ZrCuGe (P63/mmc) | HSE06 hybrid DFT (remark: without LO-TO splitting) | highest optical phonon frequency at Γ: 265 1/cm
tetragonal CsNa₂RbSe₂ (#99) | DFT (PBEsol) (remark: without LO-TO splitting) | highest optical phonon frequency at Γ: 194 1/cm
trigonal BaN₂Pb₂ (#164), on the lattice of BaCd2N2 | PET-OMAD-S (machine-learned potential) (remark: without LO-TO splitting) | highest optical phonon frequency at Γ: 430 1/cm
LaFeGe3 (I4mm), -1.5% biaxial strain in the (001) plane | SevenNet-0 (machine-learned potential) (remark: without LO-TO splitting) | highest optical phonon frequency at Γ: 268 1/cm
Sn3Pb2Si3 (Amm2), at 3 GPa | r2SCAN meta-GGA (remark: without LO-TO splitting) | highest optical phonon frequency at Γ: 417 1/cm
In3Al4P4As3 (R3m), on the lattice of In3Al4P4Sb3 | PET-OMat-S (machine-learned potential) (remark: without LO-TO splitting) | highest optical phonon frequency at Γ: 378 1/cm
KLi2Sb (R-3m) | PET-OMAD-S+D3(BJ) (machine-learned potential) (remark: without LO-TO splitting) | highest optical phonon frequency at Γ: 391 1/cm
rhombohedral CuSc₂Zn₃ (#166) | DFT (PBEsol) (remark: without LO-TO splitting) | highest optical phonon frequency at Γ: 272 1/cm
orthorhombic HfInSn (#63) | DFT (PBEsol) (remark: without LO-TO splitting) | highest optical phonon frequency at Γ: 181 1/cm
tetragonal LaPtSi (#109) | DFT (PBEsol) (remark: without LO-TO splitting) | highest optical phonon frequency at Γ: 339 1/cm
tetragonal AgCl₆IrRb₂ (#87) | HSE06 hybrid DFT (remark: without LO-TO splitting) | highest optical phonon frequency at Γ: 329 1/cm
RbNaZnO2 (C2/c), on the lattice of KNaZnO2 | SevenNet-0 (machine-learned potential) (remark: without LO-TO splitting) | highest optical phonon frequency at Γ: 502 1/cm
tetragonal LiZr₅ (#123) | DFT (PBEsol) (remark: without LO-TO splitting) | highest optical phonon frequency at Γ: 365 1/cm
tetragonal Cu₂GeSe₄Zn (#82) | SevenNet-l3i5 (machine-learned potential) (remark: without LO-TO splitting) | highest optical phonon frequency at Γ: 236 1/cm
MgHgS2 (I-42d) | DFT (PBEsol) (remark: without LO-TO splitting) | highest optical phonon frequency at Γ: 352 1/cm
zircon-type LuO₄V (#141) | DFT (PBEsol) (remark: without LO-TO splitting) | highest optical phonon frequency at Γ: 907 1/cm [measured: highest zone-centre phonon = 899 cm⁻¹ (Raman)]
rhombohedral BaBi₂O₄ (#166) | r²SCAN+rVV10 (remark: without LO-TO splitting) | highest optical phonon frequency at Γ: 419 1/cm
tetragonal O₃SrTi, +3.6% shear strain between [110] and [001] | rigid-ion Morse (force field) (remark: doubtful; without LO-TO splitting) | highest optical phonon frequency at Γ: 860 1/cm [measured: unstrained O3SrTi (cubic perovskite, Pm-3m): highest zone-centre phonon = 544 cm⁻¹ (single crystal, 300 K, infrared ellipsometry)]
monoclinic As₆GeSn₅ (#8) | rVV10 (remark: without LO-TO splitting) | highest optical phonon frequency at Γ: 234 1/cm
tetragonal Mg₂SSe (#141), at 2 GPa | SevenNet-l3i5 (machine-learned potential) (remark: without LO-TO splitting) | highest optical phonon frequency at Γ: 271 1/cm
orthorhombic PSb₃Y₄ (#65), on the lattice of Sc4PSb3 | PET-OMat-S (machine-learned potential) (remark: without LO-TO splitting) | highest optical phonon frequency at Γ: 289 1/cm
hexagonal FeS (#194) | HSEsol (remark: without LO-TO splitting) | highest optical phonon frequency at Γ: 392 1/cm
rhombohedral SSn₄Te₃ (#166) | DFT (PBEsol) (remark: without LO-TO splitting) | highest optical phonon frequency at Γ: 184 1/cm
Ba2Cu2CoO2S2 (I4/mmm) | PET-OMat-S (machine-learned potential) (remark: doubtful: it relaxed to a cell whose proportions differ from the given one's by over 8%; without LO-TO splitting) | highest optical phonon frequency at Γ: 427 1/cm